* O5V2 (C2/m): HSE06 calculated least direct gap 3.45 eV; vs measured: O5V2 (Pmmn): smallest direct gap 2.3 eV (powder, diffuse reflectance)
* AlCsRbS4Tl (C2/c), substitutional Be on the Al site: derived from HSE06, and from the study of a defect (r²SCAN, against HSE06's band edges) distance of the dopant's acceptor level from the nearer band edge 1.21 eV
* FeK8S16Sb7 (P-1): HSE06 calculated band gap 1.96 eV
* B8Pb2Zr5 (R-3m): r2SCAN bulk modulus 114 GPa
* B5NaZr2 (R-3m): r²SCAN+rVV10 shear modulus 59 GPa, Young's modulus 150 GPa
* Ni3Ga3Pb (P-3m1): r2SCAN calculated band gap 0.00 eV
* hexagonal GaO3Y (P6_3cm): r2SCAN volume 12.3 Å³/atom
* Pt3Si (P4/nmm), (001) slab: r2SCAN (remark: on the second side of (001), O next to Si, H to Pt and Si) barrier to splitting adsorbed H2O in r2SCAN 0.21 eV, transition-state energy for splitting H2O in r2SCAN -0.21 eV